formula; space group; functional; ΔHf [eV per atom]; experiment
NaNCO; R3m; WC; -0.95; formation enthalpy -405 kJ/mol (298.15 K, critically evaluated thermochemical data)
MgGeS3; R-3; LDA; -0.80; -